Calculated properties

Sr₄Fe₄O₁₁ (space group Cmmm), uniaxial strain ∥ [001]: -3%
functional: PBEsol
density of states within about 0.4 eV of the Fermi level: 0.392 states/eV per atom
spin polarisation near the Fermi level: -30.30 %
largest spin moment on one atom: 2.688 μB
energy relative to the unstrained cell: 8.226 meV/atom
uniaxial stress, positive in tension: -7.781 GPa
experiment: unstrained Sr4Fe4O11 (orthorhombic oxygen-vacancy-ordered perovskite, Cmmm): ordered moment = 3.55 μB (powder, for Fe, neutron diffraction)

Ti₃NbCo₈ (space group R3m), under biaxial strain of +3% in the (11-20) plane
functional: vdW-DF
density of states within about 0.4 eV of the Fermi level: 1.522 states/eV per atom